## monoclinic hafnium germanate [C2/c], sodium-on-hafnium substitution, 1 in 4
HSE06 results
calculated width of the largest electronic gap close to E$_F$: 2.881 eV
calculated ε(lowest unoccupied) − ε(highest occupied): 1.901 eV
total magnetic moment per cell: 3 Bohr magnetons
maximum local spin moment: 0.651 Bohr magnetons

## LiNbO3-type zinc metagermanate, indium-on-zinc substitution, 1 in 8
r2SCAN+D3(BJ)-ATM results
calculated width of the largest electronic gap close to E$_F$: 2.124 eV
calculated ε(lowest unoccupied) − ε(highest occupied): 0.000 eV

## monoclinic Ge$_4$SeTe$_3$ [Cm], neutral selenium vacancy defect, 32-atom cell
HSE06 results
calculated width of the largest electronic gap close to E$_F$: 0.305 eV
calculated ε(lowest unoccupied) − ε(highest occupied): 0.305 eV

## monoclinic KSnFBr$_2$ [P2$_1$/m], neutral bromine vacancy defect (5-fold site), 30-atom cell
HSE06+D3(BJ) results
calculated width of the largest electronic gap close to E$_F$: 1.711 eV
calculated ε(lowest unoccupied) − ε(highest occupied): 1.165 eV
total magnetic moment per cell: 1 Bohr magnetons
maximum local spin moment: 0.087 Bohr magnetons

## tetragonal perovskite strontium hafnate
RS-DDH results
calculated width of the largest electronic gap close to E$_F$: 6.441 eV
calculated ε(lowest unoccupied) − ε(highest occupied): 6.441 eV
expt.: SrHfO3 (cubic perovskite, Pm-3m): band gap 6.1 eV

## orthorhombic BaGa$_4$O$_7$ [Pmn2$_1$], zinc-on-gallium substitution (site 2 of 2), 1 in 16
GW (G₀W₀@r2SCAN) results
calculated width of the largest electronic gap close to E$_F$: 3.182 eV

## monoclinic Sn$_3$Ge$_5$Se$_5$Te$_3$ [Cm], arsenic-on-selenium substitution (site 1 of 4), 1 in 10
rVV10 results
calculated width of the largest electronic gap close to E$_F$: 0.469 eV
calculated ε(lowest unoccupied) − ε(highest occupied): 0.000 eV

## tetragonal SrCuSF [P4/nmm]
HSE06 results
calculated width of the largest electronic gap close to E$_F$: 2.810 eV
calculated ε(lowest unoccupied) − ε(highest occupied): 2.810 eV
expt.: band gap 3.1 eV

## monoclinic TaNbO$_5$ [C2]
HSE06 results
calculated width of the largest electronic gap close to E$_F$: 4.336 eV
calculated ε(lowest unoccupied) − ε(highest occupied): 4.336 eV

## monoclinic Y$_2$Sc$_3$InN$_6$ [C2]
HSE06 results
calculated width of the largest electronic gap close to E$_F$: 1.768 eV
calculated ε(lowest unoccupied) − ε(highest occupied): 1.768 eV

## rock-salt lead telluride [Fm$\bar{3}$m], ruthenium-on-lead substitution, 1 in 16
TASK results
calculated width of the largest electronic gap close to E$_F$: 0.871 eV
calculated ε(lowest unoccupied) − ε(highest occupied): 0.871 eV
expt.: undoped PbTe (rock salt, Fm-3m): band gap 0.19 eV (4 K, earlier experiment)

## monoclinic Y$_2$ZnO$_4$ [C2/m]
DD-RSH-CAM results
calculated width of the largest electronic gap close to E$_F$: 6.128 eV
calculated ε(lowest unoccupied) − ε(highest occupied): 6.128 eV

## monoclinic potassium dithiomolybdate [C2/c], tellurium-on-sulfur substitution, 1 in 8
HSE06 results
calculated width of the largest electronic gap close to E$_F$: 2.448 eV
calculated ε(lowest unoccupied) − ε(highest occupied): 2.448 eV

## rhombohedral CoMnO$_3$ [R$\bar{3}$]
HSE06 results
calculated width of the largest electronic gap close to E$_F$: 2.209 eV
calculated ε(lowest unoccupied) − ε(highest occupied): 2.209 eV
maximum local spin moment: 2.716 Bohr magnetons

## orthorhombic Ba$_3$CaTe$_4$ [Cmmm]
r2SCAN+D3(BJ)-ATM results
calculated width of the largest electronic gap close to E$_F$: 1.925 eV
calculated ε(lowest unoccupied) − ε(highest occupied): 1.925 eV

## Cs4Re6Se13 [C2/c], W substituting for Re (site 2 of 3), 1 in 12
HSE06 results
calculated width of the largest electronic gap close to E$_F$: 1.801 eV
calculated ε(lowest unoccupied) − ε(highest occupied): 0.000 eV

## orthorhombic MgCd$_7$Te$_8$ [Fmm2]
HLE17 results
calculated width of the largest electronic gap close to E$_F$: 1.556 eV
calculated ε(lowest unoccupied) − ε(highest occupied): 1.556 eV

## trigonal Mg$_4$SnSiO$_8$ [P3m1]
evGW@r2SCAN results
calculated width of the largest electronic gap close to E$_F$: 6.405 eV
calculated ε(lowest unoccupied) − ε(highest occupied): 6.405 eV

## orthorhombic In$_2$AlP$_3$ [C222$_1$]
HSE06 results
calculated width of the largest electronic gap close to E$_F$: 2.217 eV
calculated ε(lowest unoccupied) − ε(highest occupied): 2.217 eV

## In3GaSe3S, sheet
HSE06 results
calculated width of the largest electronic gap close to E$_F$: 2.378 eV
calculated ε(lowest unoccupied) − ε(highest occupied): 2.378 eV

## Bi$_2$Se$_2$Te, sulfur-on-selenium substitution (3-fold site) in a sheet, 12.5% S
PBEsol results
calculated width of the largest electronic gap close to E$_F$: 0.908 eV
calculated ε(lowest unoccupied) − ε(highest occupied): 0.908 eV

## MgZn2O3 [Pm]
DD-PBE0 results
calculated width of the largest electronic gap close to E$_F$: 4.012 eV
calculated ε(lowest unoccupied) − ε(highest occupied): 4.012 eV
expt.: MgZn2O3 (alloy, P63mc): band gap 3.99 eV (film, optical transmission)

## rhombohedral Ca$_3$MnNiO$_6$ [R$\bar{3}$c], neutral nickel vacancy defect, 44-atom cell
HSEsol results
remark: not the ground state
calculated width of the largest electronic gap close to E$_F$: 3.096 eV
calculated ε(lowest unoccupied) − ε(highest occupied): 0.142 eV
total magnetic moment per cell: 16 Bohr magnetons
maximum local spin moment: 2.696 Bohr magnetons

## monoclinic TiGaF$_5$ [C2/c], scandium-on-titanium substitution, 1 in 4
SCAN0 results
remark: doubtful
calculated width of the largest electronic gap close to E$_F$: 3.027 eV

## tetragonal BaMgPF [P4/nmm], neutral phosphorus vacancy defect, 64-atom cell
B3PW91 results
calculated width of the largest electronic gap close to E$_F$: 1.698 eV
maximum local spin moment: 0.009 Bohr magnetons

## Mg2Cd4S3Se3 [P3m1], Br substituting for Se (next to 4 Cd), 1 in 12
HSE06 results
calculated width of the largest electronic gap close to E$_F$: 1.672 eV
calculated ε(lowest unoccupied) − ε(highest occupied): 0.000 eV

## δ-gallium selenide [P6$_3$mc], aluminum-on-gallium substitution (site 2 of 4), 1 in 24
r2SCAN+D3(BJ) results
calculated width of the largest electronic gap close to E$_F$: 1.517 eV
calculated ε(lowest unoccupied) − ε(highest occupied): 1.517 eV
expt.: GaSe (P63mc): band gap 3.0 eV (film, 2 layers, 77 K, scanning tunnelling spectroscopy)

## CuInTe2 [I-42d], Si substituting for Cu, 1 in 8
HSE06 results
calculated width of the largest electronic gap close to E$_F$: 0.398 eV
calculated ε(lowest unoccupied) − ε(highest occupied): 0.000 eV
expt.: undoped CuInTe2 (I-42d): band gap 0.95 eV

## trigonal Cd$_8$S$_7$Se [P3m1], neutral antisite selenium on the sulfur sublattice (site 1 of 7), 48-atom cell
HSE06 results
calculated width of the largest electronic gap close to E$_F$: 1.799 eV
calculated ε(lowest unoccupied) − ε(highest occupied): 1.799 eV

## α-cadmium diphosphide, manganese-on-phosphorus substitution (site 2 of 2), 1 in 16
RS-DDH results
calculated width of the largest electronic gap close to E$_F$: 1.118 eV
calculated ε(lowest unoccupied) − ε(highest occupied): 1.118 eV
total magnetic moment per cell: 4 Bohr magnetons
maximum local spin moment: 3.937 Bohr magnetons
expt.: undoped CdP2 (P43212): band gap 2.02 eV (single crystal, 293 K)

## AgAlSnSe4 [I-4]
optPBE-vdW results
calculated width of the largest electronic gap close to E$_F$: 1.212 eV
calculated ε(lowest unoccupied) − ε(highest occupied): 1.212 eV
expt.: AgAlSnSe4 (tetragonal): band gap 1.85 eV

## InSiTe$_3$, neutral tellurium vacancy defect in a sheet, 30-atom cell
SCAN+rVV10 results
calculated width of the largest electronic gap close to E$_F$: 1.023 eV
calculated ε(lowest unoccupied) − ε(highest occupied): 1.023 eV